First-principles data

TiO2 (P41212); LDA; computed Eg^dir 3.268 eV; vs experimental value: TiO2 (anatase, I41/amd): smallest direct gap = 3.98 eV (experiment quoted from earlier work)
orthorhombic BaSrAl2F10 (Imm2); PET-MAD-S 1.6+D3(BJ) (machine-learned potential); formation energy -3.88 eV/atom
tetragonal Ti6MoFe (I4/mmm); PBEsol; mean density of states in a window of roughly ±0.2 eV centred on EF 1.352 states/eV per atom
PuAl3 (Pm-3m); LDA; mean density of states in a window of roughly ±0.4 eV centred on EF 1.067 states/eV per atom; largest atomic spin magnetic moment 4.743 μB
TaCo8 (I4/mmm); PBEsol; magnetization M 1.08 μB per atom
Au8Ag3 (C2/m), +1.5% biaxial strain in the (001) plane; PBEsol; mean atomic volume 17.0 A^3/atom
cubic Bi2Os2O7 (Fd-3m); HSE06; computed band gap 0.00 eV
C2N2Se3 (Pnma); r²SCAN+D3(BJ); conduction-band effective mass 0.71 m₀
trigonal Ta2HfS2Se4 (P3m1); rev-vdW-DF2; reflectance R at λ = 589 nm 26.61 %; n at 589 nm 3.057; optical constant k at λ = 589 nm 0.452; n at 193 nm 2.053; optical constant k at λ = 193 nm 2.062
CoS (P63/mmc); rSCAN; mean density of states in a window of roughly ±0.4 eV centred on EF 0.963 states/eV per atom
rhombohedral Fe6Si (R-3m), in the ferromagnetic phase; r²SCAN; mean density of states in a window of roughly ±0.2 eV centred on EF 0.612 states/eV per atom; spin polarization near the Fermi level -40.72 %; largest atomic spin magnetic moment 2.625 μB
Bi2Si2O7 (C2/m), +1% biaxial strain in the (001) plane, other dimensions held; GW (G₀W₀@HSE06); computed band gap 4.12 eV